Calculated properties

MnGa4 (Im-3m), applied [110]–[001] shear of +1.5% / PBEsol+DMFT (remark: not the ground state) / largest local d moment surviving at long times in the paramagnet 0.682 μ_B / largest instantaneous d-electron local moment 2.004 μ_B / quasiparticle mass enhancement 1.706
In2Ga3P5 (Cm), +1.2% uniaxial strain along [010] / r²SCAN / electron effective mass m* 0.11 mₑ
NaCuZrSe3 (Cmcm), on the lattice of NaCuZrS3 / PBEsol / computed VBM–CBM gap 0.0 eV; vs measured: NaCuZrSe3 (Pnma): optical gap = 1.0 eV (at an unstated temperature, by diffuse reflectance, on a powder)
InAu2Sb (P4/mmm) / r²SCAN / DOS near EF (about ±0.2 eV) 0.370 states/eV per atom / avg. Fermi velocity vF 11.15 10⁵ m/s
C6Br6 (P21/c), at the lattice parameters of C6Cl6 / DD-PBE0 / computed minimum direct band gap 4.189 eV
zinc aluminate spinel (Fd-3m) / rigid-ion Morse (force field) / volume per atom 9 Å^3/atom; vs measured: volume = 9.46 Å³/atom (diffraction)
Ru3Ni (Pmm2), -0.75% (001) biaxial strain / CHGNet 0.3.0 (machine-learned potential) / total energy per atom referenced to zero strain 1.101 meV atom⁻¹ / average in-plane stress (tensile positive) -1.727 GPa
BaSn2Te3 (P-3m1), ordered, space group P-3m1, 17% unlike pairs / PET-OMAD-S (machine-learned potential) / ΔHf -0.7 eV atom⁻¹
IrSnTe (P21/c) / r²SCAN / ΔHf -0.4 eV atom⁻¹
LiCuHgSiS4 (I-4) / mBEEF / electron effective mass m* 0.27 mₑ
normal spinel magnesium aluminum oxide, +1.5% strain applied along the [111] axis / r2SCAN+D3(BJ) / volume per atom 9 Å^3/atom; vs measured: unstrained MgAl2O4 (Fd-3m): volume = 9.42 Å³/atom (diffraction)
RuPt3Al4 (P4/mmm) / RPA@r2SCAN / ΔHf -0.9 eV atom⁻¹